Simulation summary

Crystal & Space group & System & Method & Remark & Result & experiment \\
\hline
CuCNS & P63mc & - & vdW-DF2 & - & volume per atom 18.9 Å^3/atom & CuCNS (Pbca): volume 16.53 Å³/atom (diffraction) \\
phosphorus(V) fluoride (PF$_{5}$) & P6$_{3}$/mmc & under 1 GPa & LDA & - & volume per atom 11.2 Å^3/atom & - \\
WRu$_{2}$Zn intermetallic & Fm$\bar{3}$m & under 10 GPa & vdW-DF-cx & - & volume per atom 13.5 Å^3/atom & - \\
Ba$_{2}$Sr$_{2}$Li$_{3}$AgAs$_{4}$ & Imm2 & - & GGA-PBEsol & doubtful & electron band mass 0.34 mₑ & - \\
K2CuCl & Cmcm & - & GGA-PBEsol & without LO-TO splitting & ω$_{max}$(Γ) 250 cm⁻¹ & - \\
dititanium nitride (Ti$_{2}$N) & P$\bar{3}$m1 & +1.2% shear, axes [11$\bar{2}$0] and [1$\bar{1}$00] & r²SCAN & - & minimum optical phonon frequency ω$_{min}$ at the Γ point (imaginary modes negative) 197.2 cm⁻¹ & - \\
Rb2AsPS4 & P1 & - & GGA-PBEsol & - & E$_{form}$ -0.66 eV/atom & - \\
zirconium titanium telluride Zr$_{3}$TiTe$_{8}$ & R$\bar{3}$m & - & r²SCAN & doubtful & density of states within about 0.4 eV of the Fermi energy 0.293 states/eV per atom & - \\